DFT results

Formula & Space group & System & Functional & Cell volume per atom [A^3/atom] & experiment \\
\hline
ordered CdSe$_{0.4}$Te$_{0.6}$ & I$\bar{4}$m2 & - & RPBE & 35.2 & - \\
Ta$_{5}$MoC$_{3}$N$_{3}$ & P3m1 & ε_[11$\bar{2}$0] = -2%, uniaxial & DFT-PBEsol & 10.4 & - \\
CoGeH3 & Cmcm & at 4 GPa & DFT (LDA) & 7.5 & - \\
elemental silicon-I & - & - & DFT-PBEsol & 20.1 & volume = 20.02 Å³/atom (diffraction) \\
B$_{5}$NP$_{4}$ & R3m & - & MACE-MPA-0 (machine-learned potential) & 10.5 & - \\
Cs2PbSnBr6 & Fm-3m & +0.8% uniaxial strain along [001] & DFT-PBEsol & 39.6 & - \\
Pt$_{5}$InAs (platinum indium arsenide) & P4/mmm & - & DFT-PBE & 16.8 & - \\
Ni3CuAl4 & R-3m & - & rVV10 & 12.5 & - \\
intermetallic Hg$_{3}$Bi & Fm$\bar{3}$m & - & PET-OMat-S (machine-learned potential) & 27.6 & - \\
ordered Mg$_{0.5}$Zn$_{0.5}$Se & P3m1 & - & DFT-PBE & 25.3 & - \\
eta-AuSn$_{4}$ & Ccce & (010) biaxial strain, ε = +0.75% & SCAN & 25.4 & unstrained AuSn4 (Aea2): volume = 24.84 Å³/atom (diffraction) \\
intermetallic MnPtCuNi$_{5}$ & Pmmm & - & DFT-PBEsol & 11.4 & - \\
silicon dioxide & P6$_{2}$22 & (0001) biaxial strain, ε = -3% & Tersoff (force field) & 13.9 & unstrained SiO2 (P6222): volume = 13.23 Å³/atom (diffraction) \\
chromium(IV) oxide & Pnma & AFM, alternating (010) planes & DFT-PBEsol & 10.1 & CrO2 (P42/mnm): volume = 9.50 Å³/atom (diffraction) \\
TiO2 & P42/nmc & - & vdW-DF-cx & 9.7 & TiO2 (P42/mnm): volume = 10.38 Å³/atom (diffraction) \\
CdSnO$_{2}$ (cadmium tin oxide) & P4mm & - & PBE+D3 & 17.4 & - \\
cubic cadmium(II) selenide & F$\bar{4}$3m & - & Stillinger-Weber (force field) & 27.7 & CdSe (P63mc): volume = 28.05 Å³/atom (diffraction) \\
RuNi$_{3}$Si$_{8}$ (ruthenium nickel silicide) & Cmmm & (001) biaxial strain, ε = +1% & DFT-PBEsol & 13.6 & - \\
Li2SiWO6 & P4/m & - & PET-MAD-S 1.6 (machine-learned potential) & 9.4 & - \\
Pb2SiGe3 & P3m1 & - & PET-MAD-S 1.6 (machine-learned potential) & 28.4 & - \\
ordered Cd$_{0.25}$Hg$_{0.75}$Br$_{2}$ & P$\bar{4}$2m & (001) biaxial strain, ε = -1% & PET-OMAD-S+D3(BJ) (machine-learned potential) & 30.3 & - \\
BaAl$_{2}$RuO$_{6}$ (barium aluminum ruthenium oxide) & R32 & - & MACE-MPA-0 (machine-learned potential) & 11.5 & - \\
intermetallic K$_{2}$Au$_{3}$ & Immm & (001) biaxial strain, ε = +1.2% & DFT-PBEsol & 26.7 & unstrained K2Au3 (Immm): volume = 27.04 Å³/atom (diffraction) \\
ordered In$_{0.75}$Ga$_{0.25}$Se$_{0.75}$S$_{0.25}$ & P3m1 & under 1 GPa & PET-OMAD-S+D3(BJ) (machine-learned potential) & 25.0 & - \\
intermetallic PtNi$_{2}$ & I4/mmm & - & EAM (force field) & 11.8 & - \\
ScTaIn$_{2}$As$_{2}$ (scandium tantalum indium arsenide) & F222 & (001) biaxial strain, ε = +0.75% & SevenNet-l3i5 (machine-learned potential) & 19.8 & - \\
BaPbZr$_{2}$O$_{6}$ (barium lead zirconium oxide) & Pmm2 & (001) biaxial strain, ε = +3% & DFT (LDA) & 14.8 & - \\
TiNbNi4Al2 & P4/mmm & - & AM05 & 12.7 & - \\
intermetallic HfAl & P4/mmm & - & PET-MAD-S 1.6 (machine-learned potential) & 18.4 & - \\
InAl2B2N5 & R3m & - & DFT-PBEsol & 9.5 & - \\
CsCl-type TiRu & - & - & DFT-PBE & 14.6 & volume = 14.42 Å³/atom (diffraction) \\
ScAlN2 & C2/m & - & DFT-PBEsol & 9.8 & - \\